A (100)-oriented surface of ZrPtGe$_{2}$ (Pmn2$_{1}$, orthorhombic) (6.1 Å thick film) was studied in LDA, where its work function equals 4.47 eV. Within PET-MAD-S 1.6 (machine-learned potential), Ag$_{3}$Zn$_{7}$ (P3m1, trigonal) is found to have a formation energy of -0.02 eV/atom. A S-for-P substitution in Zn$_{2}$PI (R3m, rhombohedral) (1 out of 7) was studied in PBEsol+D3, where its calculated widest gap near the Fermi level equals 1.152 eV and its calculated gap between filled and empty levels equals 0.000 eV. Within LDA, chalcopyrite CuAlS2 (I-42d) is found to have a volume of 17.6 Å³/atom. In experiments on it, the volume is 18.57 Å³/atom (diffraction).